orthorhombic CaTiO₃ (space group Pnma, No. 62) by r2SCAN -> E_f -3.45 eV atom⁻¹; vs measured: formation enthalpy -1661 kJ/mol, or -3.442 eV/atom (298 K, Kubaschewski's thermochemical tables)
In₀.₉₃₃Sc₀.₀₆₇N (space group P6₃mc, No. 186), random solid solution by r2SCAN -> E_f -0.22 eV atom⁻¹
CuAl₀.₂₃₃Sc₀.₇₆₇O₂ (space group R3̄m, No. 166), random solid solution by r2SCAN -> E_f -2.49 eV atom⁻¹
alpha-V₂O₅ (space group Pmmn, No. 59) by r2SCAN+rVV10 -> E_f -2.49 eV atom⁻¹; vs measured: formation enthalpy -2.3 eV/atom (298 K)
In₀.₁₀₄Ga₀.₈₉₆Se (space group P6₃/mmc, No. 194), random solid solution by r2SCAN+rVV10 -> E_f -0.67 eV atom⁻¹
Zn₀.₃₇₅Cd₀.₆₂₅Te (space group P6₃mc, No. 186), random solid solution by r2SCAN+rVV10 -> E_f -0.51 eV atom⁻¹
Fe0.5Mn0.5Pd (space group P4/mmm), random alloy by r2SCAN -> E_f -0.26 eV atom⁻¹
SrAg₁.₅Rh₀.₅Ge₂ (space group I4/mmm, No. 139), random solid solution by r2SCAN -> E_f -0.44 eV atom⁻¹
CsHg₂F₇ (space group Cmmm, No. 65) by r2SCAN+rVV10 -> E_f -1.67 eV atom⁻¹
CuNi₂(PO₄)₂ (space group P2₁/c, No. 14) by r2SCAN+U -> E_f -1.92 eV atom⁻¹
La₃AgSnS₇ (space group P6₃, No. 173) by r2SCAN -> E_f -1.76 eV atom⁻¹
C₇H₆N₄Zn (space group C2/c, No. 15) by r2SCAN+rVV10 -> E_f -0.01 eV atom⁻¹
Ba₂IrSi (space group R3m, No. 160) by r2SCAN+rVV10 -> E_f -0.53 eV atom⁻¹
CaV₀.₁₂₅Ti₀.₈₇₅O₃ (space group Pnma, No. 62), random solid solution by r2SCAN+U -> E_f -3.39 eV atom⁻¹
AgAu₂F₈ (space group P2₁/c, No. 14) by r2SCAN -> E_f -1.24 eV atom⁻¹
SrNb₆O₁₆ (space group Amm2, No. 38) by r2SCAN -> E_f -2.97 eV atom⁻¹
Ni₀.₉₃₈Zn₀.₀₆₂O (space group Fm3̄m, No. 225), random solid solution by r2SCAN+U -> E_f -1.25 eV atom⁻¹
Fe₀.₇₅Ti₀.₂₅Pt₃ (space group Pm3̄m, No. 221), random solid solution by r2SCAN -> E_f -0.46 eV atom⁻¹
Ni₂Hf₀.₂₅Ta₀.₇₅Al (space group Fm3̄m, No. 225), random solid solution by r2SCAN -> E_f -0.52 eV atom⁻¹
Sc2S0.35Se2.65 (space group Fddd), random alloy by r2SCAN -> E_f -1.99 eV atom⁻¹
L12 Fe₃Ge by r2SCAN -> E_f -0.08 eV atom⁻¹
Ba3CuAu (space group C2/m) by r2SCAN+rVV10 -> E_f -0.29 eV atom⁻¹
TbCrO4 (space group I41/amd) by r2SCAN -> E_f -2.85 eV atom⁻¹
Nb₃SeS₃ (space group P6₃/m, No. 176), random solid solution by r2SCAN -> E_f -1.23 eV atom⁻¹